Calculations on fcc Ir with PBE yield an elastic constant C44 of 257.9 GPa, a Poisson's ratio (Hill average) of 0.237, a longitudinal speed of sound in a polycrystal of 5.424 km/s, a transverse speed of sound in a polycrystal of 3.185 km/s and an elastic Debye temperature of 430.7 K. In the lab, it shows a C44 of 256 GPa (single crystal, 300 K), a Poisson's ratio of 0.26, a longitudinal speed of sound of 5.416 km/s (cubic, 0 K), a transverse speed of sound of 3050 m/s, or 3.05 km/s (fcc) and a Debye temperature of 425 K (A1).
Calculations on ordered GaP0.6Sb0.4 in R3m, #160 with PET-OMat-S (machine-learned potential) yield an elastic constant C44 of 30.76 GPa, a Poisson's ratio (Hill average) of 0.254, a Vickers hardness (empirical estimate) of 5.071 GPa, a longitudinal speed of sound in a polycrystal of 4.673 km/s, a transverse speed of sound in a polycrystal of 2.683 km/s and an elastic Debye temperature of 306.0 K.
With MACE-MPA-0 (machine-learned potential), we obtain for Ba8Bi4OH2 in I4/mmm, #139 an elastic constant C44 of 12.62 GPa, a Poisson's ratio (Hill average) of 0.242, a longitudinal speed of sound in a polycrystal of 2.914 km/s, a transverse speed of sound in a polycrystal of 1.701 km/s and an elastic Debye temperature of 169.3 K.
With MACE-MPA-0 (machine-learned potential), we obtain for Ga2AlPAs2 in P3m1, #156 an elastic constant C44 of 33.79 GPa, a Poisson's ratio (Hill average) of 0.285, a Vickers hardness (empirical estimate) of 5.832 GPa, a longitudinal speed of sound in a polycrystal of 5.492 km/s, a transverse speed of sound in a polycrystal of 3.011 km/s and an elastic Debye temperature of 353.7 K.
With SevenNet-0 (machine-learned potential), we obtain for Ba2ZrPbO6 in P4/mmm an elastic constant C44 of 63.63 GPa.
Calculations on Ta2WCN2 in P-6m2, #187 with PET-OMat-S (machine-learned potential) yield an elastic constant C44 of 167.5 GPa, a Poisson's ratio (Hill average) of 0.258, a longitudinal speed of sound in a polycrystal of 6.305 km/s, a transverse speed of sound in a polycrystal of 3.602 km/s and an elastic Debye temperature of 537.0 K.
Calculations on Mn6TaPtN2 in P4/mmm with PET-OMat-S (machine-learned potential) yield an elastic constant C44 of 82.14 GPa, a Poisson's ratio (Hill average) of 0.230, a longitudinal speed of sound in a polycrystal of 4.828 km/s, a transverse speed of sound in a polycrystal of 2.858 km/s and an elastic Debye temperature of 418.7 K.
With PET-MAD-S 1.6 (machine-learned potential), we obtain for Pt2Ga3Sn in R3m, #160 an elastic constant C44 of 16.97 GPa.
Calculations on Cd3S2Te in P3m1 with PET-OMat-S (machine-learned potential) yield an elastic constant C44 of 10.60 GPa, a Poisson's ratio (Hill average) of 0.358, a longitudinal speed of sound in a polycrystal of 3.568 km/s, a transverse speed of sound in a polycrystal of 1.679 km/s and an elastic Debye temperature of 182.4 K.
With r2SCAN, we obtain for Al in Fm-3m, #225 an elastic constant C44 of 49.25 GPa, a Poisson's ratio (Hill average) of 0.292, a longitudinal speed of sound in a polycrystal of 7.366 km/s, a transverse speed of sound in a polycrystal of 3.990 km/s and an elastic Debye temperature of 526.7 K. In the lab, it shows a C44 of 28.34 GPa (single crystal, 300 K), a Poisson's ratio of 0.345 (fcc), a longitudinal speed of sound of 6300 m/s (mean value), a transverse speed of sound of 3.04 km/s (polycrystal, 295 K) and a Debye temperature of 428 K (referred to 0 K).
With PBEsol, we obtain for bcc W an elastic constant C44 of 152.7 GPa, a Poisson's ratio (Hill average) of 0.290, a longitudinal speed of sound in a polycrystal of 5.247 km/s, a transverse speed of sound in a polycrystal of 2.855 km/s and an elastic Debye temperature of 378.6 K. Measurements on it find a C44 of 151.4 GPa (bcc, single crystal, 298 K), a Poisson's ratio of 0.28 (bcc), a longitudinal speed of sound of 5410 m/s (polycrystal, drawn), a transverse speed of sound of 2.9 km/s and a Debye temperature of 310 K (bcc, mean value).
With SevenNet-l3i5 (machine-learned potential), we obtain for Cs2CuPBr6 in P4/mmm, #123 an elastic constant C44 of 11.93 GPa, a Poisson's ratio (Hill average) of 0.247, a longitudinal speed of sound in a polycrystal of 3.048 km/s, a transverse speed of sound in a polycrystal of 1.767 km/s and an elastic Debye temperature of 185.5 K.
Calculations on ordered Si0.5Ge0.5 in R-3m, #166 (cell parameters taken from SiSn) with PBEsol yield an elastic constant C44 of 36.57 GPa.
With SevenNet-l3i5 (machine-learned potential), we obtain for AuAgSn2 in P3m1, #156 an elastic constant C44 of 17.18 GPa, a Poisson's ratio (Hill average) of 0.407, a longitudinal speed of sound in a polycrystal of 2.896 km/s, a transverse speed of sound in a polycrystal of 1.144 km/s and an elastic Debye temperature of 134.1 K.
Calculations on WNb3 in P4/mmm, #123 (cell parameters taken from WMo3) with PET-OMat-S (machine-learned potential) yield an elastic constant C44 of 35.34 GPa, a Poisson's ratio (Hill average) of 0.426, a longitudinal speed of sound in a polycrystal of 5.584 km/s, a transverse speed of sound in a polycrystal of 2.004 km/s and an elastic Debye temperature of 269.7 K.
Calculations on NbMnCo3Cu3 in P-4m2, #115 with SevenNet-l3i5 (machine-learned potential) yield an elastic constant C44 of 50.05 GPa.